TaPdCu4 in F-43m, vanadium substitutional on Ta, 1/4 substitution / DFT (r2SCAN) / spin polarisation near the Fermi level: 7.39 % / net spin moment of the cell: 2.335 μB / largest spin moment on one atom: 2.293 μB
(110) TiTa2NbC4 surface in P4/mmm, slab thickness = 11.0 Å / hybrid DFT (HSE06) / calculated band gap: 0.00 eV
Ba3CaLa2Nb2O12 in Pm / SevenNet-0+D3(BJ) (machine-learned potential) / highest zone-centre vibration of the computed cell: 738.5 cm⁻¹
ScRh3 in Pm-3m / r²SCAN+rVV10 / density of states within about 0.2 eV of the Fermi level: 0.802 states/eV per atom / mean Fermi velocity: 4.421 10⁵ m/s
Ba2WO5 in Pnma, Ca substitutional on W (CaW), 1/4 substitution / HISS (remark: doubtful) / calculated widest gap near the Fermi level: 2.562 eV [experiment: undoped Ba2WO5 (Pnma): band gap = 3.9 eV (powder, UV-vis diffuse reflectance)]
TiNiCo6 in Fm-3m / DFT (LDA) / density of states within about 0.4 eV of the Fermi level: 1.309 states/eV per atom / spin polarisation near the Fermi level: -41.04 % / largest spin moment on one atom: 1.300 μB
ScAu2Zn in Fm-3m, (110) surface, 6.9 Å film / optPBE-vdW (remark: doubtful: it includes the strain energy of another functional's geometry) / surface energy: 1.09 J/m²
Mn3Rh in Pm-3m / PET-OMat-S (machine-learned potential) / formation energy: -0.11 eV per atom